| Crystal | Space group | Case | Theory | Remark | Result | measured |
|---|---|---|---|---|---|---|
| SiO2 (silica) | No. 33 | +3.6% uniaxial strain along [001] | HSE | - | theoretical lowest direct bandgap 7.343 eV | unstrained SiO2 (P42/mnm): optical gap = 8.75 eV (single crystal, 290 K, optical absorption threshold) |
| ordered Na0.5Li0.5TaO3 | No. 146 | -2% biaxial strain in the (10-10) plane | GGA-PBE | doubtful | electron band mass 0.78 m_e | - |